Calculated properties

With r2SCAN+rVV10, we obtain for NaTlI (P4/nmm) a ΔE$_{f}$ of -0.79 eV/atom.
With r²SCAN, we obtain for B1 ThC a ΔE$_{f}$ of -0.41 eV/atom. When ThC (Fm-3m) is measured, the formation enthalpy is -123.8 kJ/mol (298 K, standard enthalpy of formation).
Calculations on Cd$_{3}$Se (P4/mmm) with r²SCAN yield a ΔE$_{f}$ of -0.08 eV/atom.
With r2SCAN+U, we obtain for NiSrF$_{6}$ (R$\bar{3}$m) a ΔE$_{f}$ of -2.65 eV/atom.
Calculations on NiFeMn$_{4}$ (P4/mmm) with r²SCAN yield a ΔE$_{f}$ of -0.08 eV/atom.
Calculations on KTl3SnS3 (Cc) with r²SCAN yield a ΔE$_{f}$ of -0.62 eV/atom.
With r2SCAN+rVV10, we obtain for KP$_{2}$ (P2$_{1}$/m) (no spin) a ΔE$_{f}$ of -0.45 eV/atom.
Calculations on ZrInCl$_{4}$F (Pmmn) with r2SCAN+rVV10 yield a ΔE$_{f}$ of -2.18 eV/atom.
Calculations on Hg2MoO4·H2O (P21) with r²SCAN yield a ΔE$_{f}$ of -1.25 eV/atom.
Calculations on Co$_{2}$ZrThGe$_{4}$ (Immm) with r²SCAN yield a ΔE$_{f}$ of -0.62 eV/atom.
With r²SCAN, we obtain for CaNi2 (P6/mmm) a ΔE$_{f}$ of -0.01 eV/atom.
With PBE+D3, we obtain for ZrIBr (P21/m) a ΔE$_{f}$ of -1.10 eV/atom.
Calculations on CaNaP (P$\bar{6}$2m) with r2SCAN+rVV10 yield a ΔE$_{f}$ of -0.97 eV/atom.
With r2SCAN+rVV10, we obtain for dolomite-type CaSnB$_{2}$O$_{6}$ a ΔE$_{f}$ of -2.68 eV/atom.
Calculations on YLiRb$_{2}$Cl$_{6}$ (Fm$\bar{3}$m) with r2SCAN+rVV10 yield a ΔE$_{f}$ of -2.48 eV/atom.
Calculations on PdSe$_{6}$Br$_{2}$ (P$\bar{1}$) with optB86b-vdW yield a ΔE$_{f}$ of -0.12 eV/atom.
With r²SCAN, we obtain for Ag3Co(CN)6 (P-31m) a ΔE$_{f}$ of 0.36 eV/atom.
With r²SCAN, we obtain for CaCoH3 (Pm-3m) a ΔE$_{f}$ of -0.52 eV/atom.
With r2SCAN+rVV10, we obtain for SiOTe (Cmc21) a ΔE$_{f}$ of -1.44 eV/atom.
With r²SCAN, we obtain for Al$_{5}$Ni$_{3}$Mo$_{4}$B$_{4}$ (Pmmm) a ΔE$_{f}$ of -0.53 eV/atom.
With r²SCAN, we obtain for AgPd$_{2}$Ca$_{2}$ (Immm) a ΔE$_{f}$ of -0.61 eV/atom.
Calculations on Al$_{2}$CsS$_{3}$Br (C2) with r2SCAN+rVV10 yield a ΔE$_{f}$ of -1.40 eV/atom.
With r²SCAN, we obtain for PbSi2O6 (C2) a ΔE$_{f}$ of -2.19 eV/atom.
With r2SCAN+rVV10, we obtain for SnPb$_{3}$S$_{3}$I$_{2}$ (P3m1) a ΔE$_{f}$ of -0.62 eV/atom.
With r2SCAN+D4, we obtain for Al$_{2}$CF$_{2}$ (P$\bar{3}$m1) a ΔE$_{f}$ of -1.78 eV/atom.
With r²SCAN, we obtain for NaTaO3 (R3c) a ΔE$_{f}$ of -2.90 eV/atom. Experimentally, NaTaO3 (orthorhombic perovskite, Pnma) has a formation enthalpy of -1378 kJ/mol (powder, 298 K, oxide melt solution calorimetry with thermochemical cycle).
Calculations on SeO$_{2}$ (Pnma) with r2SCAN+rVV10 yield a ΔE$_{f}$ of -0.73 eV/atom. Measurements on SeO2 (P42/mbc) find a formation enthalpy of -230 kJ/mol (298 K).
With r2SCAN+rVV10, we obtain for KBr$_{3}$ (Pnma) a ΔE$_{f}$ of -1.04 eV/atom.
With r²SCAN, we obtain for CdZr$_{3}$ (P4/mmm) (no spin) a ΔE$_{f}$ of -0.09 eV/atom.
Calculations on Pt$_{3}$Cs$_{2}$Se$_{4}$ (Fmmm) with r2SCAN+rVV10 yield a ΔE$_{f}$ of -0.81 eV/atom.
Calculations on Rh$_{2}$SrB$_{2}$ (Fddd) with r²SCAN yield a ΔE$_{f}$ of -0.65 eV/atom.
With r²SCAN, we obtain for Ca$_{3}$NaN (R3m) a ΔE$_{f}$ of -0.49 eV/atom.